Simulation summary

Compound	Symmetry	System	Method	Remark	Result	experiment
orthorhombic Sn₂FeMgH₆	Amm2	-	rev-vdW-DF2	-	mean atomic volume 11.3 Å3/atom	-
VCoSi	Amm2	-1.5% biaxial strain in the (001) plane	PET-MAD-S 1.6 (machine-learned potential)	-	mean atomic volume 11.3 Å3/atom	unstrained VCoSi (Pnma): volume = 12.23 Å³/atom (293 K, diffraction)
orthorhombic ZnMgF₄	Cmmm	-	SevenNet-l3i5 (machine-learned potential)	-	shear modulus (VRH average) 40.31 GPa; modulus of elasticity (Hill average) 105.8 GPa	-
cubic GaIn₃Sb₄	P-43m	-	rSCAN	doubtful: the gap is so narrow that the bands may be crossed or inverted	theoretical Eg (direct) 0.121 eV	-
monoclinic Zn₂SiGeN₄	Pc	(001) biaxial strain, ε∥ = +2%, ε⊥ = 0	HSE06@PBE	-	theoretical Eg (direct) 3.905 eV	-
cubic Rh₄ScY₃	Im-3m	-	PET-OMat-S (machine-learned potential)	without LO-TO splitting	highest optical phonon frequency at Γ 198 cm^-1	-
tetragonal Zn₂SeTe	P-4m2	-	DFT-PBEsol	-	frequency of the lowest Γ-point optical mode (negative values denote imaginary frequencies) 59.21 cm^-1	-
Ga2AlSb3	Imm2	-3% uniaxial strain along [100], other dimensions held	DFT-PBEsol	-	strain energy Es 8.684 meV per atom; stress along the uniaxial loading direction (positive for tension) -3.218 GPa	-
As2S3	C2/m	on the lattice of As2Se3	HSE06@PBE	-	theoretical Eg (direct) 1.402 eV	unstrained As2S3 (phase not stated): smallest direct gap = 2.8 eV (single crystal, absorption)
trigonal Nb₃Ta₂TiN₆	P3m1	-0.8% biaxial strain parallel to (0001)	LAK	-	density of states N(E) averaged over approximately EF ± 0.4 eV 0.267 states/eV per atom	-
monoclinic Cr₄KCsAs₄	C2/m	under 2 GPa pressure	LAK	-	density of states N(E) averaged over approximately EF ± 0.2 eV 0.324 states/eV per atom	-
WMoSe6	P21	-	DFT-PBEsol	-	average distance from the Se site to its first coordination shell 2.415 angstrom	-